r²SCAN gives Sc₂WO₆ in P4₂/mnm a Frohlich constant for electrons of 3.32, an electron polaron binding energy of 299 meV, an effective mass of the electron polaron of 5.0 m0, a hole Fröhlich coupling constant of 3.12, a hole polaron binding energy of 281 meV and a polaron-renormalized hole effective mass of 4.1 m0.
HSE06 with spin–orbit coupling gives electrons as charge carriers in KMnO₄ in Pnma (remark: The electrons are so heavy that they may hop rather than move in bands, which the calculation assumes) an absolute Seebeck coefficient S(T = 600 K) at doping level N = 1e+18 cm⁻³ of -824 μV K⁻¹, an absolute Seebeck coefficient S(T = 600 K) at doping level N = 1e+19 cm⁻³ of -626 μV K⁻¹, an absolute Seebeck coefficient S(T = 600 K) at doping level N = 1e+20 cm⁻³ of -427 μV K⁻¹ and an absolute Seebeck coefficient S(T = 600 K) at doping level N = 1e+21 cm⁻³ of -229 μV K⁻¹.
r²SCAN gives DyPS₄ in I4₁/acd (T/K = 300) a κL ∥ a (within one 100 nm grain) of 0.97 W/(m·K), a b-axis lattice thermal conductivity of a single 100 nm grain of 0.97 W/(m·K) and a grain-interior phonon thermal conductivity parallel to c at 100 nm grain size of 1.1 W/(m·K).
r2SCAN+U gives MgMo2O5 in Cmcm a Mg-projected mean phonon frequency of 306 cm⁻¹, a Mo-projected mean phonon frequency of 248 cm⁻¹ and an O-projected mean phonon frequency of 438 cm⁻¹.
HSE06 with spin–orbit coupling predicts that ScAuGe in P6₃mc has a σa/τ (undoped, 300 K) of 35 ×10¹⁸ per Ω m s, a σa/τ (undoped, 600 K) of 40 ×10¹⁸ per Ω m s, a σa/τ (undoped, 900 K) of 47 ×10¹⁸ per Ω m s, an intrinsic electrical conductivity in the c direction divided by the relaxation time at 300 K of 14 ×10¹⁸ per Ω m s, an intrinsic electrical conductivity in the c direction divided by the relaxation time at 600 K of 16 ×10¹⁸ per Ω m s and an intrinsic electrical conductivity in the c direction divided by the relaxation time at 900 K of 20 ×10¹⁸ per Ω m s.
r²SCAN gives La₅Sn₃Br in P6₃/mcm a percentage change in lattice constant a for a volume change of 1% of 0.24 and a percent change in lattice parameter c per 1% change in volume of 0.51.
r²SCAN gives InGa3N4 in P3m1 (remark: signs depend on the cell's orientation) an electronic contribution to the electro-optic coefficient r13 of -0.43 pm/V, an electronic contribution to the electro-optic coefficient r51 of -0.41 pm/V, an electronic contribution to the electro-optic coefficient r22 of 0.69 pm/V and an electronic contribution to the electro-optic coefficient r33 of -1.34 pm/V.
r2SCAN+rVV10 predicts that MoSeS in P3̄m1 (remark: without LO-TO splitting) has a maximum zone-center phonon frequency (no LO-TO splitting) of 446 cm⁻¹. When MoSeS (Janus 2H-type monolayer, P3m1) is measured, the highest zone-centre phonon is 441 cm⁻¹ (monolayer, 298 K, Raman).
r²SCAN gives Ca₆Sn₂Ge in P6̄2m (T/K = 600) a phonon thermal conductivity of 0.75 W/(m·K), a lattice thermal conductivity κ_pure of isotopically pure material of 0.75 W/(m·K), a κph with boundary scattering for 100 nm grains of 0.66 W/(m·K), a lattice component of thermal diffusivity of 0.56 mm²/s, an isochoric volumetric heat capacity of 1.33 MJ/(m³ K) and a Cv-weighted anharmonic phonon linewidth as % of frequency of 5.6.
HSE06 with spin–orbit coupling predicts that holes in the valence band of half-Heusler YNiSb has a maximum power factor divided by relaxation time at 300 K with a Seebeck coefficient magnitude of at least 100 μV/K of 4.9 ×10¹⁰ W/(m K² s) and a maximum power factor divided by relaxation time at 600 K with a Seebeck coefficient magnitude of at least 100 μV/K of 17 ×10¹⁰ W/(m K² s).
r2SCAN with spin–orbit coupling predicts that holes in the valence band of KNdPdO₃ in C2/m (remark: The undoped crystal's own electrons and holes change the coefficient by 10 μV/K or more up to 10¹⁸ per cm³ at 600 K and up to 10²⁰ at 900 K, and the second set's often at heavier doping and lower temperature too. Those values, of which some even have their sign reversed, hang on the gap, and on giving electrons and holes the same relaxation time. r2SCAN usually makes a gap too narrow. In the DFT code and without spin-orbit coupling, HSE06 gives these bands a gap of 2.35 eV) has an absolute Seebeck coefficient S(T = 600 K) at doping level N = 1e+18 cm⁻³ of 597 μV K⁻¹, an absolute Seebeck coefficient S(T = 600 K) at doping level N = 1e+19 cm⁻³ of 601 μV K⁻¹, an absolute Seebeck coefficient S(T = 600 K) at doping level N = 1e+20 cm⁻³ of 405 μV K⁻¹ and an absolute Seebeck coefficient S(T = 600 K) at doping level N = 1e+21 cm⁻³ of 201 μV K⁻¹.
r2SCAN+rVV10 gives SrCaAuAs in F-43m a Sr RMS displacement per axis at 298 K of 0.107 Å, a Ca RMS displacement per axis at 298 K of 0.113 Å, an Au RMS displacement per axis at 298 K of 0.142 Å and an As RMS displacement per axis at 298 K of 0.105 Å.